DFT results

TlTiO5P in No. 33 was studied in r2SCAN, corrected for spin-orbit coupling, where its calculated minimum direct band gap equals 3.03 eV.

Experimentally, Mn3Sm2Sb4S12 (C2/m) has a volume of 22.05 Å³/atom (293 K, diffraction). Within PBE+U, Mn3Sm2Sb4S12 in No. 12 is found to have an atomic volume of 23 Å³/atom.

In the lab, Ta4AlC3 (P63/mmc) shows a volume of 12.64 Å³/atom (293 K, diffraction). Within rev-vdW-DF2, Ta4AlC3 in P63/mmc is found to have an atomic volume of 13 Å³/atom.

In experiments on BeTe (F-43m), the smallest direct gap is 4.1 eV (zinc blende, 300 K, optical reflection). zinc blende BeTe (r²SCAN-relaxed geometry) was studied in PBE0, where its calculated minimum direct band gap equals 5.16 eV.

Experimentally, Pt2Si (I4/mmm) has a volume of 15.49 Å³/atom (diffraction). tetragonal Pt2Si was studied in r2SCAN-L, where its atomic volume equals 16 Å³/atom.

Experiment gives La (P63/mmc) a = 3.77, c = 12.17 Å (hexagonal). Within PBE+D3, alpha-La is found to have a lattice constant a of 3.670 Å and a lattice parameter c of 11.761 Å.

VLaI5O16 in No. 14 was studied in BEEF-vdW, where its ΔH_f equals -1.0 eV atom⁻¹.

Heusler GaHfPd2 was studied in DFT (PBEsol), where its ΔH_f equals -0.8 eV atom⁻¹.

Within DFT (PBE), Ti2SrBaO6 in No. 225 is found to have a ΔH_f of -3.1 eV atom⁻¹.

SrFe12O19 in P63/mmc was studied in r2SCAN+D3 (remark: D3 may have made this false; the highest of several in any direction; with HSE06's ε∞), where its LO phonon frequency at Γ equals 739 cm^-1.

In the lab, SrLiBO3 (P21/c) shows an optical gap of 5.81 eV (powder, sol-gel phosphor host, Gd-doped samples studied, diffuse reflectance). SrLiBO3 in No. 14 (r²SCAN-relaxed geometry) was studied in LC-ωPBE, where its calculated bandgap equals 11.8 eV.

Experimentally, FeTbO3 (Pnma) has a volume of 11.39 Å³/atom (diffraction). Within hybrid DFT (HSE06), orthorhombic perovskite FeTbO3 is found to have an atomic volume of 11 Å³/atom.

When SrSe (Fm-3m) is measured, the zone-centre LO phonon is 201 cm⁻¹. rock salt SrSe was studied in B3LYP, where its maximum phonon frequency at Γ with the non-analytical term correction equals 196 cm^-1 and its LO phonon frequency at Γ equals 196 cm^-1.

In experiments on BaSi2O5 (Pnma), the refractive index is 1.617 (sanbornite (β, orthorhombic), at 589 nm, single value for biaxial crystal). Within r2SCANh, low-BaSi2O5 (remark: of the electrons alone, at long wavelengths) is found to have a real part of the refractive index of 1.60 and a birefringence of 0.0260.

Er3Al5O12 in Ia-3d was studied in optB88-vdW (remark: 4f levels left out), where its calculated minimum direct band gap equals 4.79 eV.

Experiment gives Ta2MgBa3O9 (P-3m1) a = 5.774, c = 7.095 Å (hexagonal perovskite, ceramic, 298 K). Within DFT (r2SCAN), 1:2 ordered perovskite Ta2MgBa3O9 is found to have a lattice constant a of 5.779 Å.